Crystal, Symmetry, Case, Theory, Calculated bandgap energy [eV], experiment
MgHg2S3, P3m1, "(11-20) surface, 4.1 Å film", LAK, 2.23, -
ordered MoSe1.25S0.25Te0.5, -, free-standing 2D crystal, LAK, 1.48, -
MgPbSeTe, "R3m, #160", -, DFT-PBE, 0.55, -
rock-salt indium nitride, -, -, optB88-vdW, 0.00, "InN (phase not stated): band gap 0.7 eV (approximate, revised value)"
Hf2CN, "P-3m1, #164", "(10-10) surface plane, 8.2 Å film", DFT (LDA), 0.00, -
CdHgZn2P2Br2, Pmm2, -, DFT-r2SCAN, 1.70, -
ordered Ga0.5Al0.5BN2, "P3m1, #156", "(11-20) surface plane, 7.2 Å film", DFT-PBEsol, 2.19, -
vacancy-ordered double perovskite cesium tin(IV) iodide, -, -, HSE03, 0.54, -
SnO (tin monoxide), "Pmn2_1, #31", "free-standing 2D crystal, 4 layers", DFT (LDA), 1.39, "SnO (P4/nmm): optical gap 4.2 eV (nanostructure, 1 layer, electron energy-loss onset)"
wurtzite cadmium selenide, -, "(11-20) surface plane, 6.4 Å film", PBE0@PBE, 3.29, bulk CdSe (P63mc): band gap 1.74 eV (300 K)
calcium gallium carbide (CaGa2C2), "P2/m, #10", "(1 1 0) surface plane, 10.2 Å film", DFT-PBE, 0.00, -
WSSe, P-3m1, "sheet, 1 layer", HSE06@PBE, 2.37, "WSSe (P3m1): optical gap 1.84 eV (film, 1 layer, photoluminescence band centre)"